hexagonal Y₃Ir₂CuAl₃ (P6̄2m); r²SCAN; density ρ: 7.784 g/cm^3; ⟨dNN⟩: 2.725 angstrom; lattice parameter a: 6.940 angstrom; c: 4.070 angstrom; average of the 9 shortest interatomic distances from the Ir site: 2.845 angstrom
tetragonal V₃MoRu₂ (P4/mmm); r²SCAN; density ρ: 9.141 g/cm^3; ⟨dNN⟩: 2.593 angstrom; lattice parameter a: 3.009 angstrom; c: 9.049 angstrom; average of the 8 shortest interatomic distances from the Mo site: 2.595 angstrom
orthorhombic IrPt₃ (Cmmm); r²SCAN; density ρ: 21.50 g/cm^3; ⟨dNN⟩: 2.762 angstrom; lattice parameter a: 5.525 angstrom; length of lattice vector b: 7.802 angstrom; c: 2.785 angstrom; average of the 12 shortest interatomic distances from the Pt site: 2.769 angstrom
rhombohedral Cu₅Sn (R32); r²SCAN; density ρ: 9.196 g/cm^3; ⟨dNN⟩: 2.603 angstrom; lattice parameter a: 4.593 angstrom; c: 12.94 angstrom; average of the 12 shortest interatomic distances from the Cu site: 2.647 angstrom
Ruddlesden-Popper Ba₂ZrO₄ (I4/mmm); r²SCAN; density ρ: 6.018 g/cm^3; ⟨dNN⟩: 2.257 angstrom; lattice parameter a: 4.196 angstrom; c: 13.47 angstrom; average of the 6 shortest interatomic distances from the Zr site: 2.105 angstrom; vs experimental value: a = 4.205, c = 13.587 Å (diffraction)
orthorhombic Te (Fmmm); r2SCAN+D3(BJ); density ρ: 6.861 g/cm^3; ⟨dNN⟩: 3.023 angstrom; lattice parameter a: 4.295 angstrom; length of lattice vector b: 4.608 angstrom; c: 12.48 angstrom; mean first-shell distance at the Te site: 3.023 angstrom; vs experimental value: Te (hexagonal-rhombohedral, P3121): density = 6.25 g/cm³
triclinic GaAlTeSSe (P1); r²SCAN; density ρ: 4.187 g/cm^3; ⟨dNN⟩: 2.362 angstrom; lattice parameter a: 6.791 angstrom; length of lattice vector b: 6.922 angstrom; c: 6.999 angstrom; average nearest-neighbor distance around S (CN = 2): 2.257 angstrom
Pt2Se3S (P2/m); rVV10; density ρ: 8.338 g/cm^3; ⟨dNN⟩: 2.503 angstrom; lattice parameter a: 6.488 angstrom; length of lattice vector b: 3.745 angstrom; c: 11.02 angstrom; lattice angle β of the conventional cell: 101.4 deg